DFT results

## ordered CdSe0.25Te0.75 (P3m1, #156), on the lattice of Cd4STe3
hybrid DFT (HSE06) results
calculated Eg: 1.3 eV

## RbCaH3 (rubidium calcium hydride) (Pm-3m, #221), +1.6% biaxial strain in the (001) plane
HSE03 results
average volume per atom: 19 Å3/atom
observed: unstrained RbCaH3 (Pm-3m): volume = 18.80 Å³/atom (diffraction)

## Sc3InAl2N6 (scandium indium aluminum nitride) (Amm2, #38), +1.2% uniaxial strain along [010]
DFT-PBEsol results
average volume per atom: 11 Å3/atom

## Zr4Fe2Pt2SbAs3 (C2, #5)
DFT-PBEsol results
average volume per atom: 18 Å3/atom

## C7H7ClO4 (P-1, #2), +4.5% biaxial strain in the (010) plane
DFT (LDA) results
calculated min. direct gap: 2.789 eV

## C20H16Br2 (P-1, #2), +1.6% biaxial strain in the (001) plane
vdW-DF3-opt2 results
hole effective mass (harmonic mean over directions): 5.142 m_e

## Cd4ZnHgSe6 (cadmium zinc mercury selenide) (P1, #1)
DFT-PBEsol results
calculated Eg: 0.3 eV

## intermetallic Ti4CrMoPt2 (P4/mmm, #123), on the lattice of Ti4CrMoCo2
DFT-PBEsol results
mean density of states in a window of roughly ±0.2 eV centred on EF: 0.617 states/eV per atom
GH: 84.55 GPa
VRH Young's modulus: 230.7 GPa
elastic stiffness c11: 405.7 GPa
elastic stiffness c12: 225.2 GPa
elastic stiffness c13: 212.6 GPa

## HfPo (P63/mmc, #194)
PBEsol+SOC results
remark: doubtful: the average over energy may be far from the value at the Fermi level itself, and can even change the other way
mean density of states in a window of roughly ±0.2 eV centred on EF: 0.589 states/eV per atom

## CsIO3 (R3m, #160), -2.4% biaxial strain in the (0001) plane, other dimensions held
PET-OMat-S (machine-learned potential) results
remark: without LO-TO splitting
maximum zone-center phonon frequency (no LO-TO splitting): 735 1/cm

## thiourea (CH4N2S) phase VI
HSE06+D3 results
calculated min. direct gap: 4.727 eV
hole effective mass (harmonic mean over directions): 2.288 m_e

## intermetallic Cu3Rh2PtNi2 (Cm, #8)
DFT (r2SCAN) results
calculated density: 11.79 g/cm^3
mean NN distance: 2.536 Å
a-axis length: 17.02 Å
b: 2.641 Å
lattice parameter c: 4.450 Å
lattice parameter β (conventional cell): 93.36 deg